When BC8 Si (+1% biaxial strain in the (110) plane) is calculated with PET-OMat-S (machine-learned potential), the mean atomic volume is 18.7 Å3/atom. Measurements on unstrained Si (Ia-3) find a volume of 18.26 Å³/atom (diffraction).
We ran DFT-LDA on InPO4 (No. 216) and found that its bulk modulus K is 102 GPa. When InPO4 (Cmcm) is measured, the bulk modulus is 97 GPa (powder, synchrotron XRD in a diamond anvil cell).
When Cs4BeAs2 (No. 166) is calculated with HSE, the theoretical bandgap energy is 1.50 eV.
When LiLa2NbO6 (No. 14) (+3% shear strain between [001] and [010]) is calculated with r2SCAN+rVV10, the E_strain is 2.460 meV/atom and the σ_shear is 2.066 GPa.
When FePt5 (No. 65) is calculated with GGA-PBEsol, the theoretical bandgap energy is 0.00 eV.
We ran GGA-PBEsol on Li3TaO4 (C2/m) and found that its cell length a is 9.800 angstrom, its lattice parameter b is 3.034 angstrom, its cell length c is 5.112 angstrom, its theoretical density is 5.944 g/cc, its mean distance to the closest neighbouring atom is 1.989 angstrom and its conventional unit-cell parameter β is 102.3 °.
We ran PBEsol+D3(BJ) on RbCdP (No. 187) and found that its mean atomic volume is 27.8 Å3/atom.
When Li3Te (No. 221) is calculated with GGA-PBEsol, the DOS near EF (about ±0.2 eV) is 0.162 states/eV per atom, the direction-averaged ωp is 3.800 eV and the directionally averaged resistivity–mean free path product is 26.70 10⁻¹⁶ Ω m².
When Na2SnCl5F (No. 8) is calculated with DFT-LDA (remark: doubtful: it includes the strain energy of another functional's geometry), the formation energy per atom is -1.69 eV/atom.
We ran r²SCAN on LaPdMgGa2 (F222) and found that its formation energy per atom is -0.66 eV/atom.
When La2Rh3Ge (No. 166) (on the lattice of Y2Rh3Ge) is calculated with r²SCAN, the phonon-limited basal-plane resistivity at 300 K is 31.27 μΩ-cm, the ρc (phonon-limited, 300 K) is 16.80 μΩ-cm, the electron-phonon coupling strength λ is 0.449 and the electron mean free path λ (300 K) is 5.981 nm.
We ran WC on MnAlF5 (No. 71) and found that its mean atomic volume is 12.3 Å3/atom. Measurements on MnAlF5 (Cmcm) find a volume of 12.03 Å³/atom (diffraction).
When LaScAl2 (Fm-3m) (on the lattice of LaScZn2) is calculated with DFT-LDA, the DOS near EF (about ±0.2 eV) is 0.356 states/eV per atom and the average Fermi velocity is 4.168 10⁵ m/s.
When Ti3Pt3Ge2Sn (I-4m2) is calculated with GGA-PBEsol, the hole eff. mass (directional harmonic avg.) is 0.672 mₑ, the G_VRH is 63.03 GPa, the E_VRH is 167.3 GPa, the C11 is 256.0 GPa and the C12 is 95.93 GPa.
When MoGaAs (P4/nmm) (on the lattice of TaGaAs) is calculated with HSE12s, the DOS near EF (about ±0.2 eV) is 0.067 states/eV per atom.
We ran r2SCAN+rVV10 on BaMgW2O8 (No. 119) and found that its formation energy per atom is -2.53 eV/atom.